Computed values

Ag2ZrCl6 in R-3, (0001) in-plane biaxial strain of -1% by M08-SO → computed lowest direct bandgap 7.057 eV
YAlF6 in Fm-3m, (001) in-plane biaxial strain of -1.5% by BLYP → computed lowest direct bandgap 7.373 eV
AlN in Fm-3m, P = 10 GPa by DFT-HSE06 → computed lowest direct bandgap 7.854 eV [lab value: AlN (F-43m): smallest direct gap 5.93 eV (film, spectroscopic ellipsometry)]
Li2SiS3 in Cmc2_1 by GW (G0W0 from HSE06) → computed lowest direct bandgap 5.434 eV
RhBr3 in C2/m, P = 2 GPa by HLE17 → computed lowest direct bandgap 1.634 eV
Li2NaTaS4 in P-42m, (001)-plane biaxial strain: +4.5%, cell clamped out of plane by PBEsol0 → computed lowest direct bandgap 5.061 eV
wurtzite AlSb, (0001) in-plane biaxial strain of -1.5% by TASK → computed lowest direct bandgap 2.396 eV [lab value: unstrained AlSb (zincblende, F-43m): smallest direct gap 2.3 eV (0 K, at zone centre)]
Mg3Sr3As4P2 in P-62m by HISS (remark: doubtful) → computed lowest direct bandgap 0.932 eV
La2Mn2O3S2 in I4/mmm by DFT (LDA) → computed lowest direct bandgap 0.748 eV
Cs2H2FBr3 in Fmm2, on the lattice of Cs2H2FCl3 by evGW0@r²SCAN → computed lowest direct bandgap 7.011 eV
InGa2P3 in P3m1, (0001) in-plane biaxial strain of +1.6% by DD-PBE0 → computed lowest direct bandgap 1.366 eV
BaTa2F6 in P-31m by M06-SX → computed lowest direct bandgap 0.781 eV
PbZn4SSe4 in R3m by r²SCAN+rVV10 → computed lowest direct bandgap 1.284 eV
tetragonal zircon BiVO4, (001) in-plane biaxial strain of +1.5% by DFT-r2SCAN → computed lowest direct bandgap 3.010 eV
SiBr3 in R-3, P = 4 GPa by DFT-r2SCAN → computed lowest direct bandgap 4.433 eV
CsRbK2ZnAs2 in R3m by DFT-r2SCAN → computed lowest direct bandgap 1.093 eV
Zr3N4 in C2/m by r²SCAN0 → computed lowest direct bandgap 2.666 eV [lab value: Zr3N4 (cubic Th3P4 type, I-43d): band gap 1.6 eV (direct; spectroscopy combined with theory, soft X-ray spectroscopy)]
K2TeI6 in Fm-3m by DFT-HSE06 → computed lowest direct bandgap 2.242 eV, hole effective mass (harmonic mean over directions) 1.347 m_0
CdSbO2F in P2_1/m, (100)-plane biaxial strain: +1%, cell clamped out of plane by RS-DDH → computed lowest direct bandgap 3.952 eV
K2SnSe3 in P-1, (001) in-plane biaxial strain of -1% by DFT-PBEsol → computed lowest direct bandgap 1.605 eV
Mg3ZnO4 in Pmm2, -1.5% biaxial strain in the (001) plane by WC → computed lowest direct bandgap 2.849 eV
Rb2PdC2 in P-3m1 by GW (G0W0 from HSE06) → computed lowest direct bandgap 2.799 eV [lab value: smallest direct gap 2.77 eV (powder, diffuse reflectance)]
CsAgF6 in R-3m, P = 1.5 GPa by DFT-HSE06 → computed lowest direct bandgap 3.610 eV
Ag2Sc2S3Se in C2 by evGW0@r²SCAN → computed lowest direct bandgap 3.631 eV